| Compound | Space group | Case | Theory | Remark | Result | experiment |
|---|---|---|---|---|---|---|
| GeBi₂Sb₂Te₇ | P3̄m1 | uniaxial [112̄0] strain of +3% | HSE06@PBE | doubtful: the step to a band edge, which was taken from another method's bands, may not hold here | calculated minimum direct energy gap 0.277 eV | - |
| HfTi₃Si₃Ge | Pm | +1.6% equibiaxial strain in (010) | PET-OMAD-S (machine-learned potential) | - | average volume per atom 15.7 Å³/atom | - |
| SrAg₄PSb | R3m | -3% equibiaxial strain in (0001) | PBEsol | - | strain component in the direction normal to (0001) 2.804 % | - |
| K₂AgCoF₆ | Fm3̄m | (001) biaxial strain, ε_∥ = +1%, ε_⊥ = 0 | PBEsol | - | calculated energy band gap 0.00 eV | - |
| SnGe | P6₃/mmc | under 6 GPa pressure | PBE | - | density of states at the Fermi level 0.515 states/eV per atom | - |
| MgBe2N2 | P-3m1 | - | WC | - | average volume per atom 7.6 Å³/atom | volume 7.70 Å³/atom (diffraction) |
| Sc₂GaAlO₆ | P6̄m2 | - | LDA | doubtful: it includes the strain energy of another functional's geometry | E_form -3.33 eV atom⁻¹ | - |
| TaNbP₂ | C2/m | - | rSCAN | - | DOS near E_F (about ±0.2 eV) 0.591 states/eV per atom | - |